When ZnMgO2 [P4/mmm] is calculated with DFT (PBEsol), the shear modulus (Hill average) is 96.42 GPa, the Young's modulus (Hill average) is 244.2 GPa, the highest zone-centre vibration of the computed cell is 498.5 cm⁻¹, the energy of mixing from MgO and ZnO in the Fm-3m structure is -8.209 meV/atom, the Poisson's ratio (Hill average) is 0.267 and the longitudinal speed of sound in a polycrystal is 7.571 km/s.
We ran DFT (PBEsol) on zinc-blende indium phosphide [F-43m] (+1% [111] uniaxial strain) and found that its shear modulus (Hill average) is 32.28 GPa, its Young's modulus (Hill average) is 83.16 GPa, its energy relative to the unstrained cell is 0.761 meV/atom, its uniaxial stress, positive in tension is 1.047 GPa and its Poisson's ratio (Hill average) is 0.288. In the lab, unstrained InP (F-43m) shows a Young's modulus of 89 GPa and a Poisson's ratio of 0.36. In the lab, unstrained InP (zincblende, F-43m) shows a shear modulus of 36.5 GPa (isotropic polycrystal average).
When A15 IrV3 is calculated with PET-OMAD-S (machine-learned potential), the shear modulus (Hill average) is 111.1 GPa, the Young's modulus (Hill average) is 288.0 GPa, the elastic constant C11 is 407.5 GPa, the elastic constant C12 is 149.0 GPa, the elastic constant C44 is 100.4 GPa and the Poisson's ratio (Hill average) is 0.296.
We ran PET-OMAD-S (machine-learned potential) on Ga4SbP3 [P-43m] and found that its shear modulus (Hill average) is 40.68 GPa, its Young's modulus (Hill average) is 102.1 GPa, its highest zone-centre vibration of the computed cell is 334.4 cm⁻¹, its energy of mixing from GaSb and GaP in the F-43m structure is 50.95 meV/atom, its Poisson's ratio (Hill average) is 0.255 and its Vickers hardness (empirical estimate) is 6.143 GPa.
When galena (lead sulfide) (pressure: 1 GPa) is calculated with PET-OMAD-S (machine-learned potential), the shear modulus (Hill average) is 25.84 GPa, the Young's modulus (Hill average) is 67.25 GPa, the elastic constant C11 is 146.7 GPa, the elastic constant C12 is 11.31 GPa, the elastic constant C44 is 11.75 GPa and the Poisson's ratio (Hill average) is 0.301. Experimentally, PbS (Fm-3m) at ambient pressure has a shear modulus of 31.9 GPa (295 K, Voigt-Reuss-Hill average of measured elastic constants), a C12 of 29.8 GPa (300 K), a C44 of 25 GPa (single crystal) and a Poisson's ratio of 0.28 (300 K, ultrasonic pulse-echo). Experimentally, PbS (galena, Fm-3m) at ambient pressure has a Young's modulus of 71.5 GPa. Experimentally, PbS (rock salt, Fm-3m) at ambient pressure has a C11 of 126.1 GPa (300 K).
When Ga3BP4 [P-43m] is calculated with PET-OMat-S (machine-learned potential), the shear modulus (Hill average) is 58.78 GPa, the Young's modulus (Hill average) is 144.8 GPa, the highest zone-centre vibration of the computed cell is 569.4 cm⁻¹, the energy of mixing from BP and GaP in the F-43m structure is 136.6 meV/atom, the Poisson's ratio (Hill average) is 0.232 and the Vickers hardness (empirical estimate) is 8.876 GPa.
We ran DFT (PBEsol) on LiH [Fm-3m] and found that its shear modulus (Hill average) is 44.80 GPa, its Young's modulus (Hill average) is 95.80 GPa, its elastic constant C11 is 90.37 GPa, its elastic constant C12 is 10.42 GPa and its elastic constant C44 is 48.33 GPa. In experiments on it, the shear modulus is 35.6 GPa (polycrystal, 298 K, 7Li isotope, ultrasound), the Young's modulus is 79.3 GPa (polycrystal, 298 K, 7Li isotope, Voigt average of single-crystal constants, ultrasound), the C11 is 65.31 GPa (single crystal, 298 K, natural Li isotopes, adiabatic), the C12 is 14.9 GPa (298 K, adiabatic, 7Li isotope) and the C44 is 46.37 GPa (single crystal, 298 K, 7Li isotope, adiabatic).
When MgPbSe2 [R-3m] (at the lattice parameters of PbCdSe2) is calculated with DFT (PBEsol), the shear modulus (Hill average) is 27.59 GPa, the Young's modulus (Hill average) is 69.99 GPa, the elastic constant C11 is 81.19 GPa, the elastic constant C12 is 31.45 GPa and the elastic constant C13 is 36.17 GPa.
We ran PET-OMAD-S (machine-learned potential) on rock-salt lithium bromide (pressure: 5 GPa) and found that its shear modulus (Hill average) is 26.94 GPa, its Young's modulus (Hill average) is 69.04 GPa, its elastic constant C11 is 97.56 GPa, its elastic constant C12 is 30.13 GPa, its elastic constant C44 is 23.18 GPa and its Poisson's ratio (Hill average) is 0.281. In experiments on LiBr (Fm-3m) at ambient pressure, the C11 is 39.4 GPa (single crystal, 298 K) and the Poisson's ratio is 0.256 (298 K, isotropic value quoted from compiled elastic data). In experiments on LiBr (NaCl structure, Fm-3m) at ambient pressure, the shear modulus is 15.02 GPa (polycrystal, 298 K, Voigt-Reuss-Hill average of single-crystal constants, from single-crystal elastic constants) and the Young's modulus is 37.67 GPa (polycrystal, 298 K, Voigt-Reuss-Hill average of single-crystal constants, from single-crystal elastic constants). In experiments on LiBr (NaCl type, Fm-3m) at ambient pressure, the C12 is 18.9 GPa (single crystal, 300 K, adiabatic). In experiments on LiBr (rock salt, Fm-3m) at ambient pressure, the C44 is 19.1 GPa (single crystal).
We ran PET-OMat-S (machine-learned potential) on TaSbS2 [P-6m2] and found that its shear modulus (Hill average) is 26.47 GPa, its Young's modulus (Hill average) is 72.05 GPa, its elastic constant C11 is 151.9 GPa, its elastic constant C12 is 79.72 GPa, its elastic constant C13 is 30.47 GPa and its elastic constant C33 is 191.3 GPa.
When TaNb [Pm-3m] is calculated with PET-OMat-S (machine-learned potential), the shear modulus (Hill average) is 18.18 GPa, the Young's modulus (Hill average) is 52.74 GPa, the elastic constant C11 is 225.3 GPa, the elastic constant C12 is 152.9 GPa, the elastic constant C44 is 11.02 GPa and the Poisson's ratio (Hill average) is 0.450.
We ran PET-OMAD-S (machine-learned potential) on NaK3I4 [Pm-3m] and found that its shear modulus (Hill average) is 6.10 GPa, its Young's modulus (Hill average) is 15.86 GPa, its highest zone-centre vibration of the computed cell is 115.4 cm⁻¹, its energy of mixing from NaI and KI in the Fm-3m structure is 18.29 meV/atom, its Poisson's ratio (Hill average) is 0.300 and its longitudinal speed of sound in a polycrystal is 2.542 km/s.
When MoZrTiN3 [I4mm] is calculated with SevenNet-0 (machine-learned potential), the shear modulus (Hill average) is 68.38 GPa, the Young's modulus (Hill average) is 187.2 GPa, the elastic constant C11 is 384.4 GPa, the elastic constant C12 is 278.4 GPa, the elastic constant C13 is 128.1 GPa and the elastic constant C33 is 344.2 GPa.
We ran PET-MAD-S 1.6 (machine-learned potential) on Mo2TaCN2 [P3m1] and found that its shear modulus (Hill average) is 161.8 GPa, its Young's modulus (Hill average) is 404.0 GPa, its elastic constant C11 is 472.1 GPa, its elastic constant C12 is 167.5 GPa, its elastic constant C13 is 134.0 GPa and its elastic constant C33 is 600.9 GPa.
When β-cesium chloride is calculated with PET-OMAD-S (machine-learned potential), the shear modulus (Hill average) is 6.56 GPa, the Young's modulus (Hill average) is 17.12 GPa, the elastic constant C11 is 33.12 GPa, the elastic constant C12 is 5.31 GPa, the elastic constant C44 is 3.76 GPa and the highest zone-centre vibration of the computed cell is 104.3 cm⁻¹. In the lab, CsCl (CsCl type, Pm-3m) shows a shear modulus of 10.03 GPa (298 K, Hill average from single-crystal constants, ultrasonic pulse). In the lab, CsCl (cubic, Pm-3m) shows a Young's modulus of 25 GPa (293 K, polycrystal average from single-crystal data).
We ran DFT (PBEsol) on HInO2 [Pmn21] and found that its shear modulus (Hill average) is 66.80 GPa, its Young's modulus (Hill average) is 172.4 GPa, its Poisson's ratio (Hill average) is 0.291, its longitudinal speed of sound in a polycrystal is 6.027 km/s and its transverse speed of sound in a polycrystal is 3.274 km/s.